First-principles data

Y2VAsO8 (space group I-4m2, tetragonal) / EV93 / average high-frequency dielectric constant: 3.726 / long-wavelength index of refraction (isotropic average): 1.930 / Δn (ne − no): 0.174
SrSnS2 (space group P21/m), (010) surface, 4.1 Å film / EV93 / calculated band gap: 1.94 eV
Au2Sn (101) (space group I4/mmm, tetragonal), t_film = 6.8 Å / DFT (PBEsol) / calculated band gap: 0.00 eV
palladium diselenide (space group Pa-3, cubic), Na incorporated on the Pd sublattice (NaPd), substituted fraction x = 1/8 / r2SCAN+SOC / density of states within about 0.4 eV of the Fermi energy: 0.523 states/eV per atom
Ba4Ta2O9 (space group P63/m), Si substituting for O (5-fold site), 1 in 18 / HSE06 hybrid DFT / doped-site bond distance d_avg, averaged over the 2 nearest neighbours: 2.260 Å / per-atom volume change ΔV/V0: 1.189 %
CePd2In (space group P63/mmc) / SOGGA / density of states within about 0.4 eV of the Fermi energy: 2.544 states/eV per atom / spin polarisation near the Fermi level: 36.97 % / largest on-site spin moment: 0.434 μ_B [measured: ordered moment = 0.11 μB (for Ce, In NMR and NQR in the antiferromagnetic state)]
Ni3Sn2 (10-11) (space group R-3m, rhombohedral), t_film = 13.2 Å / DFT-LDA / work function: 4.66 eV
double perovskite MgLa2PtO6 / r2SCAN+D3(BJ)-ATM / V/N: 12.4 Å³/atom